## cubic diamond (C)
GW (G0W0@PBE) results
calculated minimum direct band gap: 7.438 eV
observed: smallest direct gap = 7.3 eV (diamond)

## GaN, +1.6% isotropic strain within the (11-20) plane
PBEsol results
cell volume per atom: 12 Å3/atom
observed: unstrained GaN (P63mc): volume = 11.52 Å³/atom (diffraction)

## cubic AsB (F-43m, cubic), +2.4% isotropic strain within the (001) plane
GFN1-xTB (tight binding) results
cell volume per atom: 13 Å3/atom
observed: unstrained AsB (F-43m): volume = 13.63 Å³/atom (diffraction)

## LaO2Rb (R-3m, rhombohedral)
PBEsol results
cell volume per atom: 19 Å3/atom
observed: volume = 19.82 Å³/atom (diffraction)